First-principles data

Formula & Symmetry & Case & Theory & Remark & Net moment [μB per atom] & measured \\
\hline
B19 AuTi & Pmma & uniaxial strain ε = -1.5% along [010] & LDA (VWN) & - & 0.19 & - \\
Cu3Ti2 & I4/mmm & [001], [100] shear strain component = +2.25% & LDA & - & 0.00 & - \\
PtDySb & I-4m2 & - & MGGAC & - & 0.00 & - \\
KRhF6 & R-3 & +1% biaxial strain in the (10-10) plane & HSE06 & - & 0.25 & - \\
YFeIn & C2/m & at 2 GPa & r2SCAN & - & 0.38 & - \\
Tl4MnSnF12 & R-3m & +1% biaxial strain in the (0001) plane & r2SCAN & - & 0.17 & - \\
Fe2Eu3C6 & P6_3/m & - & PBE+U & - & 1.70 & - \\
Co3LaPu4 & I4/mcm & - & PBEsol+SOC & - & 2.19 & - \\
PbNiK2O4 & P2/m & in the ferromagnetic phase & r²SCAN+rVV10 & - & 0.25 & - \\
UAsTe & P4/nmm & - & r2SCAN & - & 0.85 & UAsTe (I4/mmm): saturation moment per atom = 0.43 μB (magnetization) \\
Au4Mn & C2/m & - & WC & not the ground state & 0.00 & Au4Mn (I4/m): saturation moment per atom = 0.83 μB (macroscopic magnetization) \\
Ni6PdPt2Fe3 & Pmm2 & - & r²SCAN-L & - & 1.19 & - \\